DFT-LDA run on rhombohedral CdPbTe₂ [#166] (remark: doubtful: it includes the strain energy of another functional's geometry) finished: energy of formation = -0.3 eV/atom
GGA-PBE run on fcc indium finished: volume = 27 Å³/atom; vs experiment: In (I4/mmm): volume = 25.49 Å³/atom (diffraction)
PBEsol+D3 run on tetragonal strontium disilicide (remark: doubtful: it includes the strain energy of another functional's geometry) finished: energy of formation = -0.5 eV/atom; vs experiment: formation enthalpy = -120.9 kJ/mol (298 K, Knudsen effusion mass spectrometry and weight loss)
GGA-PBE run on InAlSb2 [P-4m2], neutral In vacancy, 32-atom cell, from the pure elements finished: defect formation energy = 2.4 eV
GGA-PBE run on arsenic, (11-20) slab, roughly 10 Å in thickness, outermost As sites occupied by Sb (remark: doubtful) finished: work function = 4.0 eV
GGA-PBEsol run on (100)-oriented tetragonal Al₄CuRh surface [#97], film thickness 6.0 Å finished: mean distance to the nearest neighbour = 2.462 Å, distance between the film's outermost nuclei = 4.710 Å, shortest distance between two atoms = 2.438 Å
PBEsol+D3(BJ) run on trigonal AgSbI₄ [#156], As_Sb center, sublattice concentration 1/4 (remark: doubtful: the average over energy may be far from the value at the Fermi level itself, and can even change the other way) finished: density of states within about 0.4 eV of the Fermi level = 0.467 states/eV per atom
PBE+D3(BJ) run on trigonal Zr₂HfSe₆ [#164], Nb_Zr center, with 25% niobium finished: lattice constant a = 3.688 Å, lattice constant c = 18.11 Å, mean distance from the doped site to its 6 nearest neighbours = 2.643 Å, change in volume per atom = -2.524 %
PET-MAD-S 1.6 (machine-learned potential) run on GaAl₂In₃Se₆, 2D sheet finished: energy of formation = -0.7 eV/atom
GGA-PBE run on rhombohedral AlInCu₂O₄ [#166] finished: lattice constant a = 3.111 Å, lattice constant c = 35.01 Å
GGA-PBEsol run on Al₂Li₃, (10-11) slab, roughly 11 Å in thickness, a {411} face of the cubic parent, outermost lithium substituted with zinc finished: work function = 3.7 eV
rev-vdW-DF2 run on CaF2-type cobalt disilicide, In_Si center, sublattice concentration 1/16 finished: density of states within about 0.4 eV of the Fermi level = 0.394 states/eV per atom